Calculated properties

Crystal	Symmetry	Case	Theory	Remark	Result	expt.
ordered Sr₀.₂₅Ca₀.₇₅O	Pm3̄m, #221	-	DFT-r2SCAN	-	lattice thermal conductivity along a at 300 K by the Boltzmann equation in r2SCAN 10.97 W/(m K); lattice thermal conductivity along b at 300 K by the Boltzmann equation in r2SCAN 10.97 W/(m K); lattice thermal conductivity along c at 300 K by the Boltzmann equation in r2SCAN 10.97 W/(m K); free path beyond which half of the heat is carried at 300 K by the Boltzmann equation in r2SCAN 71.3 nm; mean lattice thermal conductivity with one isotope of each element at 300 K by the Boltzmann equation in r2SCAN 11.05 W/(m K); share of the heat-carrying phonons' scattering that is by four-phonon collisions in r2SCAN at 300 K 9.3 %	-
Ti2V2C3	C2/c	-	phonons alone in r2SCAN, at 300 K	-	mean free path of electrons at 300 K in r2SCAN 5.5 nm	-
Ca-Rh-Ga compound Ca₃Rh₄Ga₄	I4̄3m, #217	-	DFT-r2SCAN	-	phonon-limited resistivity at 300 K along the best direction in r2SCAN, with any correction for spin-orbit coupling 72.24 μΩ cm	-
bismuth oxide (Bi₄O₇)	P1̄, #2	(1̄ 1 2) slab	DFT-r2SCAN	perhaps lowered by a distortion	surface energy 0.65 J/m2	-
CsTe₂O₆	R3̄m, #166	-	DFT-HSE06	-	calculated least direct gap 1.55 eV	band gap 1.36 eV (powder, diffuse reflectance)
palladium telluride (Pd₃Te₄)	C2/m, #12	-	r2SCAN+rVV10	-	bulk modulus 85 GPa	-
pyrochlore Nd₂Hf₂O₇	-	-	DFT-r2SCAN	-	density 8.28 g/cm³; energy above competing phases -64 meV/atom	density 8.38 g/cm³
Li-Pd-Bi compound LiPd₄Bi	C2/m, #12	-	DFT-r2SCAN	-	density 10.96 g/cm³; energy above competing phases 30 meV/atom; cohesive energy 3.70 eV/atom; states at Fermi level 0.36 per eV per atom	-
CaVSi₂O₆	C2/c, #15	-	DFT-HSE06	without scattering by spins	lattice thermal conductivity along a at 300 K by the Boltzmann equation in HSE06 5.61 W/(m K); lattice thermal conductivity along b at 300 K by the Boltzmann equation in HSE06 5.63 W/(m K); lattice thermal conductivity along c at 300 K by the Boltzmann equation in HSE06 9.93 W/(m K); mean lattice thermal conductivity with one isotope of each element at 300 K by the Boltzmann equation in HSE06 7.11 W/(m K); lattice thermal conductivity in its best direction at 300 K by the Boltzmann equation in HSE06 10.05 W/(m K)	-
Ti-W-Cu compound TiWCu	P4/nmm, #129	-	DFT-PBEsol	-	net moment 0.00 μB/atom	-
Sc₃As₂Se	Immm, #71	-	DFT-r2SCAN	-	energy of formation -1.72 eV/atom	-
rubidium bismuth sulfide (RbBiS₂)	R3̄m, #166	-	r2SCAN+rVV10	-	volume 28.3 Å³/atom	-
orthorhombic Y₃Ge₅	-	-	DFT-r2SCAN	-	ratio of the second-greatest to the greatest of the three principal plasma energies 0.67; share of sunlight that a flat surface absorbs 44 %; transmittance of daylight through a film 10 nm thick 22 %; plasmonic quality −ε1/ε2 at 555 nm 0.00; reflectance at 555 nm 52 %; contrast of the reflectance between polarisations at 555 nm 6 points	-
ordered Mg₀.₅Cd₀.₅Se	I4̄2d, #122	temperature: 300	r2SCAN+rVV10	-	lattice thermal conductivity along c at 300 K by the Boltzmann equation in r2SCAN 5.12 W/(m K)	-
GeSb₂Se₄	R3m, #160	-	vdW-DF-cx	-	energy of formation -0.24 eV/atom	-
sodium niobium fluoride (Na₂NbF₆)	P4₂/mnm, #136	-	DFT-r2SCAN	-	volume 14.3 Å³/atom	volume 14.51 Å³/atom (diffraction)
InGeSe	R3̄m, #166	-	vdW-DF-cx	-	exfoliation energy 17.6 meV/Å²	-
magnesium indium gallium telluride (MgInGaTe₄)	I4̄, #82	-	DFT-r2SCAN	-	bulk modulus 27 GPa	-
Ba₂CuO₂I	P2₁/m, #11	-	DFT-HSE06	-	energy of formation -2.06 eV/atom	-
CaGeTe₂	R3̄m, #166	-	r2SCAN+rVV10	-	volume 29.4 Å³/atom	-
ordered Mg₀.₅Cd₀.₅Se₀.₅S₀.₅	P3m1, #156	-	G₀W₀@r2SCAN (with r2SCAN's spin-orbit coupling added)	-	calculated least direct gap by G0W0 with spin-orbit coupling 2.83 eV; calculated excess of the least direct gap over the band gap by G0W0 with spin-orbit coupling 0.00 eV	-
HfPt8	I4/mmm	(110) surface	r2SCAN+rVV10	-	work function 5.46 eV	-
scandium platinum silicide (Sc₃PtSi₃)	Pnma, #62	-	DFT-r2SCAN	-	net moment 0.00 μB/atom	-
Ca2GeSiN4	Pc	-	DFT-HSE06	-	calculated least direct gap 4.23 eV	-
Lu₂GeI₂	R3̄m, #166	-	DFT-r2SCAN	-	electrons' distance to the next band at their edge 2.60 eV; holes' least distance to the next band, among the states near their edge 0.00 eV; hole mass in the lightest direction 0.56 mₑ; hole mass in the heaviest direction 27.79 mₑ; distance from the holes' edge to the other spin's 0.00 eV; holes' distance to the next band at their edge 0.00 eV	-
aluminum fluoride (AlF₃)	Pm3̄m, #221	-	DFT-HSE06	-	calculated least direct gap 11.00 eV	AlF3 (R-3c): band gap 11.0 eV (approximate value)
Zn₃SeS₂	Cc, #9	temperature: 300, mass of: S, mass: 79.0	Boltzmann equation in r2SCAN, with S's mass set to 79	-	mean lattice thermal conductivity at 300 K by the Boltzmann equation in r2SCAN, with one element's mass changed 18.92 W/(m K); lattice thermal conductivity in its best direction at 300 K by the Boltzmann equation in r2SCAN, with one element's mass changed 19.99 W/(m K); lattice thermal conductivity in its worst direction at 300 K by the Boltzmann equation in r2SCAN, with one element's mass changed 18.00 W/(m K); ratio of the best direction's lattice thermal conductivity to the worst's at 300 K by the Boltzmann equation in r2SCAN, with one element's mass changed 1.11; mean lattice thermal conductivity with one isotope of each element at 300 K by the Boltzmann equation in r2SCAN, with one element's mass changed 19.82 W/(m K); mean width of the phonons, as a share of their frequency, at 300 K by the Boltzmann equation in r2SCAN, with one element's mass changed 0.77 %	-
Zn₂(PO₄)(OH)	P1̄, #2	-	Boltzmann equation in r2SCAN	-	share of the lattice thermal conductivity that is tunnelling between modes at 300 K by the Boltzmann equation in r2SCAN 10.32 %; ratio of the best direction's lattice thermal conductivity to the worst's at 300 K by the Boltzmann equation in r2SCAN 1.88; lattice thermal conductivity in r2SCAN at 300 K in the worst direction 2.35 W/(m K); mean width of the phonons, as a share of their frequency, at 300 K by the Boltzmann equation in r2SCAN 3.41 %; mean lattice thermal conductivity at 300 K by the Boltzmann equation in r2SCAN 3.60 W/(m K)	-
TlIn2GaTe4	I222	-	HSE06 with spin-orbit coupling where it matters, over all directions	-	mean electron mass 0.56 m_e	-
Ta-Ga compound TaGa₂	Cmcm, #63	(1 3 1) slab	DFT-r2SCAN	-	work function 4.40 eV	-
technetium silicide (Tc₅Si₃)	I4/mcm, #140	-	DFT-r2SCAN	-	energy of formation -0.43 eV/atom	-
Hf₂PbC MAX phase	-	-	DFT-r2SCAN	-	phonon-limited resistivity at 300 K along the best direction in r2SCAN 12.36 μΩ cm	-